Computed values

| crystal | space group | functional | volume [Å³/atom] | experimental value |
|---|---|---|---|---|
| ThTi2O6 (thorium titanate) | C2/m | HSE06 | 12.8 | volume 12.86 Å³/atom (diffraction) |
| Li2MnTiO4 (lithium manganese titanium oxide) | P4122 | r2SCAN+U | 9.6 | - |
| AlSi12C12NH | P-3m1 | r2SCAN+rVV10 | 10.3 | - |
| WAl2C3 (tungsten aluminum carbide) | Cmc21 | r2SCAN | 12.4 | - |
| Sc3TiAs4 | P63/mmc | r2SCAN | 19.7 | - |
| MgCrTi2N4 | I-4m2 | r2SCAN | 9.3 | - |
| Zn10Pt3O16 (zinc platinum oxide) | Pmmm | HSE06 | 11.0 | - |
| IrP3O9 | P-6c2 | r2SCAN+rVV10 | 13.4 | - |